Ag3KSe2 [#164] by PET-MAD-S 1.6 (machine-learned potential) -> atomic volume 30 Å³ per atom [expt.: Ag3KSe2 (C2/m): volume 23.98 Å³/atom (diffraction)]
GaIn3P4 [#38] by optB88-vdW -> alloy formation enthalpy from the P42/mnm parent compounds GaP and InP 19.19 meV/atom
Bi2RbNaSe4 [#5] by SevenNet-0 (machine-learned potential) -> atomic volume 34 Å³ per atom
ScRuCoIn [F-43m] by PET-OMat-S (machine-learned potential) -> longitudinal sound velocity v_l (polycrystalline) 5.097 km s⁻¹, shear sound speed (polycrystalline) 2.667 km s⁻¹, Debye temperature derived from elastic moduli 352.3 K